Task: estimate the HSE06@PBE result for GeSiO4 (space group Cmmm) (-2% uniaxial strain along [001]).
Answer: calculated bandgap energy 5.12 eV

Task: estimate the DFT-r2SCAN result for ordered Sn₀.₂₅Ge₀.₁₂₅Si₀.₆₂₅ (space group Pm) (remark: doubtful: the gap is so narrow that the bands may be crossed or inverted).
Answer: calculated bandgap energy 0.13 eV

Task: estimate the HSE06+D4 result for Al₃As₂P (space group Imm2).
Answer: calculated bandgap energy 2.10 eV

Experimentally, SiO2 (P42/mnm) has an optical gap of 8.75 eV (single crystal, 290 K, optical absorption threshold).
Q: What does HSE06@PBE give for stishovite (silicon dioxide)?
A: The calculated bandgap energy is 7.51 eV.